Simulation summary

- In5P2AsSb2 in I-4m2: PBEsol volume 29 Å³ per atom
- Pt2NbGe2 in I4/mmm: PBEsol volume 16 Å³ per atom
- AgCu2BiF8 in I-4, -2.4% uniaxial strain along [110]: PET-MAD-S 1.6 (machine-learned potential) volume 13 Å³ per atom
- anti-K2NiF4-type Ca₄Bi₂O, +1.5% biaxial strain in the (100) plane: HSE06 volume 27 Å³ per atom
- MgGa₂Te₄ in I422, No. 97, at 4 GPa: PBEsol volume 26 Å³ per atom
- MgHg₃SeTe₃ in P3m1, No. 156: PBEsol (remark: doubtful) volume 33 Å³ per atom
- CaCuO₂ in Cmmm, No. 65, +3% biaxial strain in the (010) plane: PBEsol volume 12 Å³ per atom
- CuSn₂Te₃ in Immm, No. 71, +2.4% uniaxial strain along [100]: PBEsol volume 27 Å³ per atom
- rutile SnO2 in P42/mnm, +0.8% uniaxial strain along [110]: r²SCAN volume 12 Å³ per atom; vs experiment: unstrained SnO2 (P42/mnm): volume = 11.92 Å³/atom (diffraction)
- NaLi₃H₄Se₄ in P2, No. 3: PET-OMAD-S (machine-learned potential) volume 19 Å³ per atom
- V₂IrNi₂Si₄ in P3m1, No. 156: PBEsol volume 14 Å³ per atom
- LaY2Sc3O9 in Cm: HSE06 volume 13 Å³ per atom
- CdMnSi in P4/nmm: PBEsol volume 15 Å³ per atom
- SbNiF6 in R-3, at 3 GPa: SevenNet-l3i5 (machine-learned potential) volume 13 Å³ per atom
- Cr2PdCu in P4/mmm: r²SCAN volume 14 Å³ per atom
- Ni₂SnSb in P6̄m2, No. 187: PET-OMat-S (machine-learned potential) volume 17 Å³ per atom